compound; space group; experiment; theory; remark; highest zone-center phonon [cm⁻¹]
delafossite copper indium oxide; R-3m, no. 166; highest zone-centre phonon = 678 cm⁻¹ (3-layer polytype, powder, Raman); MS2; without LO-TO splitting; 664
rhombohedral rubidium chlorate; R3m, no. 160; -; PBE0; without LO-TO splitting; 1003
tetragonal YLF; -; highest zone-centre phonon = 447 cm⁻¹ (Raman); B3LYP; without LO-TO splitting; 442
tetragonal bismuth oxyiodide; P4/nmm, no. 129; -; vdW-DF2; without LO-TO splitting; 397
rock salt calcium sulfide; Fm-3m, no. 225; highest zone-centre phonon = 229 cm⁻¹ (single crystal, infrared reflection); revPBE+D3; without LO-TO splitting; 241
rhombohedral CrO6Sc3; R-3, no. 148; -; vdW-DF3-opt2; without LO-TO splitting; 677
rock salt lithium chloride; Fm-3m, no. 225; LiCl (Fm-3m): highest zone-centre phonon = 201 cm⁻¹ (film, far-infrared transmission); HSE06+D3; without LO-TO splitting; 224
fluorite calcium fluoride; -; highest zone-centre phonon = 323 cm⁻¹ (fluorite, single crystal, 300 K, Raman spectroscopy); PBE+D3; without LO-TO splitting; 317
monoclinic titanium trisulfide; P2_1/m, no. 11; highest zone-centre phonon = 562 cm⁻¹ (298 K, Ag mode, Raman); RPBE; without LO-TO splitting; 552
rock-salt EuS; Fm-3m; zone-centre TO phonon = 178 cm⁻¹ (300 K); r²SCAN0; without LO-TO splitting; 175
rutile SnO2; P42/mnm; highest zone-centre phonon = 777 cm⁻¹ (rutile, single crystal, B2g mode); r²SCAN0; without LO-TO splitting; 808
YbTe; Fm-3m; zone-centre TO phonon = 98 cm⁻¹ (IR); SCAN; without LO-TO splitting; 118
skutterudite cobalt triarsenide; -; -; PBEsol; without LO-TO splitting; 326
α-molybdenum trioxide; -; highest zone-centre phonon = 995 cm⁻¹ (α, orthorhombic, powder, Raman-active modes only, Raman scattering); LAK; without LO-TO splitting; 1050
monoclinic potassium lutetium tungstate; C2/c, no. 15; -; revPBE+D3; without LO-TO splitting; 913
KF; Fm-3m; highest zone-centre phonon = 185.8 cm⁻¹; PET-OMat, harmonic, on a structure that the potential relaxed and DFT didn't; without LO-TO splitting; 169
scheelite-type barium tungstate; -; highest zone-centre phonon = 926 cm⁻¹ (scheelite, single crystal, 300 K, Raman scattering); PBEsol; without LO-TO splitting; 919
rock salt calcium oxide; -; highest zone-centre phonon = 295 cm⁻¹ (infrared dielectric response); rVV10; without LO-TO splitting; 276
pyrochlore neodymium zirconate; -; -; r²SCAN+rVV10; without LO-TO splitting; 758
chalcopyrite silver gallium sulfide; -; highest zone-centre phonon = 368 cm⁻¹ (a transverse E mode); PBE; without LO-TO splitting; 334
hexagonal copper(II) sulfide; -; CuS (hexagonal covellite, P63/mmc): highest zone-centre phonon = 471 cm⁻¹ (film, Raman spectroscopy); SCAN; without LO-TO splitting; 446
cubic aluminum nitride; F-43m, no. 216; AlN (F-43m): highest zone-centre phonon = 646 cm⁻¹ (film, infrared spectroscopic ellipsometry); RPBE; without LO-TO splitting; 623
rock salt potassium bromide; Fm-3m, no. 225; KBr (Fm-3m): highest zone-centre phonon = 115 cm⁻¹ (film, far-infrared transmission); optB88-vdW; without LO-TO splitting; 122
1T-ZrSe2; P-3m1; -; revTPSS; without LO-TO splitting; 249